Calculated properties

According to Stillinger-Weber (force field), zinc-blende ZnS (-3% biaxial strain parallel to (001)) has an E_strained − E_unstrained of 13.07 meV atom⁻¹ and a mean in-plane stress (negative in compression) of -4.120 GPa.
At the DFT (PBE) level, ordered Sc₀.₅In₀.₅N (P3m1, no. 156) shows a G_VRH of 48.44 GPa, an isotropic Young's modulus in the Voigt–Reuss–Hill (VRH) scheme of 129.4 GPa, a c11 of 214.4 GPa, a c12 of 111.7 GPa and a c13 of 95.21 GPa.
At the DFT (PBEsol) level, tetragonal yttrium dicarbide (-2% uniaxial strain parallel to [001]) (remark: without LO-TO splitting) shows a highest Γ-point phonon frequency of 1688 1/cm.
At the DFT (PBEsol) level, B2 PtAl (Pm3̄m, no. 221) (remark: doubtful) shows an average electron speed at the Fermi level of 10.08 10⁵ m/s.
According to DFT (PBEsol), body-centered cubic metallic lithium has a near-Fermi-level density of states (DOS, window half-width ≈ 0.4 eV) of 0.485 states/eV per atom, a G_VRH of 4.31 GPa, an isotropic Young's modulus in the Voigt–Reuss–Hill (VRH) scheme of 11.70 GPa, a c11 of 14.69 GPa, a c12 of 13.20 GPa and a c44 of 11.04 GPa. As measured, Li (Im-3m) has a shear modulus of 4.24 GPa, a Young's modulus of 7.82 GPa (acoustic pulse-echo), a C11 of 13.5 GPa (cubic, single crystal, 298 K, adiabatic), a C12 of 11.3 GPa (single crystal) and a C44 of 8.78 GPa (bcc, single crystal, 298 K).
According to DFT (PBEsol), OsO2 (P42/mnm) has a c33 of 691.1 GPa, a c44 of 103.3 GPa and an isotropic Poisson ratio (VRH) of 0.363.
According to DFT (PBEsol), caesium silver bismuth chloride double perovskite (P = 2 GPa) has a reciprocal of the direction-averaged inverse hole effective mass of 0.355 m0.
At the GW (G0W0@PBE) level, 2H-carborundum (+1% biaxial strain parallel to (101̄0)) shows a theoretical minimum direct energy gap of 4.944 eV. Measurements on unstrained SiC (3C, F-43m) find a smallest direct gap of 5.8 eV (X5v-X1c critical point transition, assigned with band calculation, reflectivity).